Computed values

LAK run on trigonal lead germanate (P3, no. 143) finished: theoretical min. direct gap = 2.80 eV; vs experiment: band gap = 3.2 eV (single crystal, approximate)
G₀W₀@PBE run on SmBiW2O9 (Pnma), on the r2SCAN structure (remark: 4f levels left out) finished: theoretical E_g = 4.56 eV
DFT-r2SCAN run on pyrite-type rhodium diselenide finished: spin moment per Rh atom = 0.00 Bohr magnetons
G₀W₀@r²SCAN run on Zn2GeO4 (R-3), on the r2SCAN structure finished: theoretical min. direct gap = 4.88 eV; vs experiment: band gap = 4.4 eV (powder, diffuse reflectance)
AM05 run on CsNbB2O6 (Pmn21) finished: cell volume per atom = 15.0 A^3/atom; vs experiment: volume = 14.58 Å³/atom (diffraction)
HSE06+D3 run on monoclinic barium pentatitanate (P2₁/c, no. 14) finished: high-frequency dielectric constant ε_∞ = 4.93
vdW-DF2 run on cubic europium(II) fluoride (Fm-3m, no. 225) finished: magnetization M = 2.33 μ_B/atom
RPA run on double perovskite tricalcium tungstate, on the r2SCAN structure finished: formation energy from the elements = -3.01 eV atom⁻¹; vs experiment: formation enthalpy = -2930.5 kJ/mol (298 K)
HSEsol run on Ni3S4 (Fd-3m) finished: magnetization M = 0.00 μ_B/atom
LAK run on GdFe3(BO3)4 (R32) finished: c33 = 208 GPa, c44 = 47.9 GPa, c66 = 73.2 GPa
r²SCAN+rVV10 run on rock-salt ThC (Fm-3m) finished: cell length a = 5.348 Å; vs experiment: a = 5.322 Å (B1)
optB88-vdW run on RbTiO(PO4) (Pna21) finished: B_0 = 86 GPa
revTPSS run on pyrite-type silicon diarsenide finished: cell length a = 6.010 Å; vs experiment: a = 6.023 Å (diffraction)
revPBE run on orthorhombic CeRhAs (Pnma, no. 62) finished: shear modulus (isotropic average) = 29.0 GPa, isotropic modulus of elasticity E = 79.2 GPa, Poisson's ratio (polycrystalline average) = 0.365, c11 = 103 GPa, c12 = 53.5 GPa, c13 = 72.3 GPa
PBE+U run on orthorhombic lithium copper vanadate finished: cell volume per atom = 10.8 A^3/atom; vs experiment: volume = 10.29 Å³/atom (diffraction)
HSEsol run on cubic CuV₂S₄ (Fd-3m, no. 227) finished: cell volume per atom = 16.8 A^3/atom
vdW-DF3-opt2 run on Cu2MnIn (Fm-3m) finished: cell length a = 6.145 Å; vs experiment: a = 6.18 Å (L2_1)
revPBE run on orthorhombic potassium thioantimonate finished: cell volume per atom = 33.2 A^3/atom; vs experiment: volume = 29.12 Å³/atom (diffraction)
AM05 run on cubic CsSnCl3 (Pm-3m) finished: theoretical E_g = 0.80 eV; vs experiment: band gap = 2.83 eV (cubic perovskite, powder, 300 K, UV-visible diffuse reflectance)
B3LYP run on C40 NbSi2 (P6222) finished: formation energy from the elements = -0.30 eV atom⁻¹; vs experiment: formation enthalpy = -138.2 kJ/mol
DFT-r2SCAN run on Pb3Bi(PO4)3 (Cc) finished: cell length a = 10.425 Å, unit-cell parameter b = 14.717 Å, c-axis length = 9.014 Å, β angle = 125.26 deg
r²SCAN+U with independent particles and HSE06's gap, where absorption reaches 1 per μm run on MgFe2O4 (Imma), on the r2SCAN+U structure (remark: by direct transitions alone, 0.58 eV above the indirect gap) finished: theoretical E_g,opt = 3.31 eV
DFT-PBEsol run on B33 ZrNi (Cmcm) finished: cell volume per atom = 16.2 A^3/atom; vs experiment: volume = 16.65 Å³/atom (diffraction)
AM05 run on orthorhombic iron ditelluride finished: formation energy from the elements = -0.23 eV atom⁻¹; vs experiment: formation enthalpy = -17.3 kcal/mol (ε, 298 K)